According to optB86b-vdW, La2BiTe (Cmme, no. 67) has an electronic DOS in a window of about ±0.4 eV centered on the Fermi energy of 0.580 states/eV per atom. According to WC, Sr4PBiSe (I4mm, no. 107) has a calculated electronic band gap of 0.20 eV. At the DFT-r2SCAN level, Ag4CuIn (F-43m, no. 216) shows a ΔHf of 0.24 eV atom⁻¹. At the DFT-PBEsol level, In4Al3Sb4As3 (Imm2, no. 44) shows an atomic volume of 29.4 Å³ per atom. According to SCAN, HfZr3SnO10 (R3m, no. 160) (remark: doubtful: it includes the strain energy of another functional's geometry) has a ΔHf of -3.38 eV atom⁻¹. At the DFT-PBEsol level, CaY3Al8 (R3m, no. 160) shows an electronic DOS in a window of about ±0.4 eV centered on the Fermi energy of 0.543 states/eV per atom. At the DFT-HSE06 level, La2YCu3O6 (C2/m) shows a calculated electronic band gap of 3.98 eV. According to DFT (LDA), TiVPtS6 (Cm, no. 8) has an atomic volume of 17.1 Å³ per atom. According to SCAN+rVV10, SrRuO3 (P21/m) (remark: doubtful) has an electron band mass of 2.71 m₀. At the DFT-r2SCAN level, In2Ga4PSb5 (Cm, no. 8) (lattice parameters set to In2Al4PSb5 values) (remark: doubtful: the gap is so narrow that the bands may be crossed or inverted) shows a calculated electronic band gap of 0.09 eV. According to SevenNet-l3i5 (machine-learned potential), a sheet of InSe has a lowest zone-center optical phonon frequency (negative if imaginary) of 30.69 cm^-1. According to DFT-PBEsol, Heusler Ni2MnSb has a magnetic moment per atom of 0.97 μ_B/atom. Experiment gives Ni2MnSb (Fm-3m) a saturation moment per atom of 0.8175 μB (low-temperature magnetization). At the DFT-r2SCAN level, Ag6SbPTe6 (R3m, no. 160) shows an atomic volume of 28.8 Å³ per atom. According to DFT-r2SCAN, TiVCSi (P-3m1, no. 164) has a ΔHf of -0.75 eV atom⁻¹. According to DFT-HSE06, Cs2NiTeO6 (P-3m1, no. 164) (under 12 GPa) has an a of 5.897 Å, a c-axis lattice parameter of 4.925 Å, a ρ of 6.137 g/cc, a mean nearest-neighbour (NN) spacing of 2.092 Å, a shortest Ni–neighbor distance in the first coordination shell of 1.870 Å and a longest Ni bond length in the first coordination shell of 1.870 Å. According to DFT-r2SCAN, MgGeZnSe3 (P3m1, no. 156) (under 1 GPa) has an atomic volume of 20.3 Å³ per atom.